Calculated properties

With PBEsol, we obtain for Ga2NSb (R3m) a density ρ of 6.399 g/cm^3, an average nearest-neighbour interatomic distance of 2.279 Å, an a-axis length of 3.150 Å, a cell parameter along the c axis of 49.86 Å and an average distance from the N site to its 4 nearest neighbors of 1.946 Å.
Calculations on RuCo3Si4 (R3) with PBEsol yield a V/N of 11.2 A^3/atom.
Calculations on SrPbTi2O6 (P4/mmm) with PBEsol yield a me* of 0.63 m₀.
With SevenNet-l3i5 (machine-learned potential), we obtain for K2WCl6 (potassium hexachlorotungstate(IV)) (Fm-3m) a ΔHf of -1.41 eV atom⁻¹. In experiments on K2WCl6 (Fm-3m), the formation enthalpy is -1380 kJ/mol, or -1.589 eV/atom (single crystal, 298 K).
Calculations on TlLaTa2O7 (P4/mmm) with SevenNet-l3i5 (machine-learned potential) yield a ΔHf of -2.76 eV atom⁻¹.
With HSEsol, we obtain for YAlTaNbO8 (P2) a theoretical Eg (direct) of 5.000 eV.
Calculations on Ni3Zn3Sn2 (Pmm2) (+1% uniaxial strain parallel to [001]) with PBE yield a density of states within about 0.2 eV of the Fermi energy of 0.447 states/eV per atom, a strain energy of 0.063 meV atom⁻¹ and a uniaxial tensile stress (negative in compression) of 0.244 GPa.
With PW91, we obtain for 4H-silver (P63/mmc) a V/N of 18.0 A^3/atom. As measured, it has a volume of 18.04 Å³/atom (diffraction).
With PBE, we obtain for Li2PdAl (F-43m) (in the unit cell of Li2AgAl) a density of states within about 0.2 eV of the Fermi energy of 0.392 states/eV per atom and an average electron speed at the Fermi level of 8.147 10⁵ m/s.
Calculations on a sheet of WS2 (+0.5% biaxial strain in its plane) with PBE yield a conduction band minimum below the vacuum level of 3.96 eV.
With PBE+U, we obtain for MnCu2S3O9 (P-1) an a-axis length of 4.827 Å, a b-axis length of 9.342 Å and a cell parameter along the c axis of 11.20 Å.
Calculations on AlB3N4 (Imm2) with PBE+D3(BJ) yield a me* of 0.67 m₀.
With PET-MAD-S 1.6 (machine-learned potential), we obtain for AuAlS3 (Cc) (remark: without LO-TO splitting) a highest phonon wavenumber at q = 0 (without LO–TO splitting) of 442 cm^-1.
With PBEsol, we obtain for RuCu2Al6 (I4/mmm) a density of states within about 0.2 eV of the Fermi energy of 0.396 states/eV per atom.
With PBEsol, we obtain for YIn2AlN4 (Pmm2) (remark: doubtful: the gap is so narrow that the bands may be crossed or inverted) a theoretical E_gap of 0.10 eV.
Calculations on FeNi3 (Cmmm) with PBEsol yield a density ρ of 9.094 g/cm^3, an average nearest-neighbour interatomic distance of 2.456 Å, an a-axis length of 4.913 Å, a b-axis length of 7.008 Å, a cell parameter along the c axis of 2.460 Å and an average distance from the Fe site to its 12 nearest neighbors of 2.465 Å.
With PET-OMat-S (machine-learned potential), we obtain for RuIrCo2 (C2/m) (-0.8% uniaxial strain parallel to [010]) a V/N of 12.6 A^3/atom.
Calculations on PdCo (P-3m1) with PBE yield a density ρ of 10.31 g/cm^3, an average nearest-neighbour interatomic distance of 2.528 Å, an a-axis length of 2.684 Å, a cell parameter along the c axis of 8.543 Å and an average distance from the Co site to its 12 nearest neighbors of 2.606 Å.
Calculations on YPd2Si2 (I4/mmm) with LDA yield a density of states within about 0.2 eV of the Fermi energy of 0.496 states/eV per atom.
With PBE, we obtain for anatase-type tin dioxide a density ρ of 5.863 g/cm^3, an a-axis length of 4.056 Å and an average distance from the Sn site to its 6 nearest neighbors of 2.092 Å. Experimentally, SnO2 (phase not stated) has a density of 6950 kg/m³ (tetragonal).
Calculations on In2PAs (P-4m2) ((001)-plane biaxial strain: +1.5%) with PET-OMAD-S (machine-learned potential) yield a wavenumber of the lowest-lying optical phonon at the Brillouin zone centre (negative if imaginary) of 59.50 cm^-1.
With PBEsol, we obtain for zinc-blende SiGe (F-43m) ((001)-plane biaxial strain: +1.5%) (remark: doubtful: the gap is so narrow that the bands may be inverted) a me* of 0.28 m₀.
With PBE, we obtain for CuInSe2 (copper indium diselenide) (Pmn21) ((010)-plane biaxial strain: -1%) a distance from Se to its farthest first-shell neighbor of 2.710 Å and a (010) out-of-plane strain of 0.839 %.
With r2SCAN, we obtain for BiAlO3 (R3m) ((0001)-plane biaxial strain: +1.5%) an orientationally averaged effective hole mass (harmonic average) of 1.392 m₀, a strain energy of 5.517 meV atom⁻¹ and a mean biaxial stress (tension positive) of 5.518 GPa.
With PW91, we obtain for IrAgCu (P3m1) a density of states within about 0.2 eV of the Fermi energy of 0.737 states/eV per atom.
Calculations on Zn4GeSiO8 (P3m1) with rigid-ion Morse (force field) yield a bulk modulus of 115 GPa.
With PBE+D3(BJ), we obtain for Sb4Se3Te3 (Pm) (-2% uniaxial strain parallel to [100]) (remark: doubtful: the gap is so narrow that the bands may be inverted) an orientationally averaged effective hole mass (harmonic average) of 0.250 m₀.
With EAM (force field), we obtain for L12 FePd3 an isotropic shear modulus μ (Hill approximation) of 58.63 GPa, a Hill Young's modulus EH of 160.0 GPa, a second-order elastic constant C11 of 242.2 GPa, a second-order elastic constant C12 of 174.0 GPa, a second-order elastic constant C44 of 84.30 GPa and a νH of 0.364. When FePd3 (Pm-3m) is measured, the C11 is 206 GPa (L12 ordered (Cu3Au type), 80 K) and the C44 is 90 GPa (L12 ordered (Cu3Au type), 80 K).
Calculations on Ca3Zn6As3BiP2 (P31m) (-1.6% uniaxial strain along [11-20]) with PBE yield a theoretical E_gap of 0.35 eV.
Calculations on Pb2Hg3SeTe4 (Imm2) ([001], [100] shear strain component = +1.2%) with TPSS yield a theoretical Eg (direct) of 0.748 eV.
Calculations on SnSi4Ge5 (I-4) with r2SCAN (remark: doubtful) yield a me* of 0.26 m₀.
Calculations on MgGeO2 (Cmc21) with rev-vdW-DF2 yield a V/N of 12.0 A^3/atom.